- KTi2TaO6 (P4mm, no. 99): MACE-MPA-0 (machine-learned potential) (remark: not the ground state; without LO-TO splitting) highest Γ-point phonon frequency 835 cm^-1
- Ca2OsH6 (Fm-3m, no. 225), (110)-plane biaxial strain: +1%: r²SCAN calculated lowest direct band-gap energy E_dir 3.032 eV
- CdBe3SSe3 (R3m, no. 160): PET-OMAD-S (machine-learned potential) lowest zone-center optical phonon frequency (negative if imaginary) 81.38 cm^-1
- BaSrRu2O6 (Amm2): MACE-MPA-0 (machine-learned potential) formation energy from the elements -1.82 eV/atom
- ordered Si0.5Sn0.5 (Pm-3m, no. 221): PBEsol Fermi velocity averaged over the Fermi surface 13.62 10⁵ m/s, total energy with respect to the P3m1 structure 266.6 meV atom⁻¹
- ordered CdI1.5Cl0.5 (R-3m, no. 166), (0001)-plane biaxial strain: +1.6%: PBE+D3(BJ) cell volume per atom 34.2 Å^3/atom
- Pt4B3 (C2/c, no. 15): r²SCAN DOS within ~0.4 eV of E_F 0.223 states/eV per atom
- Co5Ag6Ni (P3m1, no. 156): PET-OMat-S (machine-learned potential) (remark: without LO-TO splitting) highest Γ-point phonon frequency 266 cm^-1
- Ba4Zr3SnO12 (P4/mmm, no. 123): r²SCAN cell volume per atom 14.7 Å^3/atom
- YScN2 (R-3m): PBEsol lattice parameter a 3.301 Å, cell parameter along the c axis 16.16 Å, calculated density 5.289 g/cc, average nearest-neighbor distance 2.311 Å
- Sn2Si3 (Cm), +2% biaxial strain in the (001) plane, other dimensions held: PBEsol (remark: without LO-TO splitting) highest Γ-point phonon frequency 444 cm^-1
- InBiPI, freestanding sheet: r²SCAN (remark: doubtful) electron work function 4.58 eV
- ordered Hf0.75Zr0.25N (Cmmm, no. 65): PBE formation energy from the elements -1.89 eV/atom
- Cd6S3Se2Te (Cm), +1% uniaxial strain along [100]: HSE06@PBE calculated bandgap energy 1.18 eV
- SrHfRu4Si4 (C2/m), -1.6% biaxial strain in the (010) plane: PET-MAD-S 1.6 (machine-learned potential) elastic strain energy 6.974 meV atom⁻¹, direction-averaged in-plane stress σ_ip (positive for tension) -4.237 GPa
- Mo2CoNiSi2 (R-3m), +1.5% uniaxial strain along [11-20]: PBEsol calculated bandgap energy 0.00 eV
- TaReS2Se2 (P3m1): AM05 calculated bandgap energy 0.00 eV
- K2CdSe2O6 (R-3m), +1% biaxial strain in the (0001) plane: PBEsol cell volume per atom 16.4 Å^3/atom [observed: unstrained K2CdSe2O6 (R-3m): volume = 16.14 Å³/atom (298 K, diffraction)]
- AgGaSSe (P3m1): PBE+D3(BJ)-ATM formation energy from the elements -0.03 eV/atom
- NaYF4 (R-3m, no. 166), with the lattice vectors of NaScF4: PBEsol average nearest-neighbor distance 2.194 Å, mean distance d_avg of the 8 nearest atoms from the Y site 2.203 Å
- calcite-type CdCO3, (0001)-plane biaxial strain: +3%: PBEsol (remark: without LO-TO splitting) highest Γ-point phonon frequency 1370 cm^-1 [observed: unstrained CdCO3 (R-3c): highest zone-centre phonon = 1393 cm⁻¹ (powder, Raman at ambient conditions)]
- GeSi3 (P-4m2): LAK bulk modulus 90 GPa
- SrCa2F6 (P-3m1, no. 164), (0001)-plane biaxial strain: -3.6%: PBE calculated lowest direct band-gap energy E_dir 7.226 eV
- ScMn3ZnO8 (P63mc): PBE+U cell volume per atom 11.1 Å^3/atom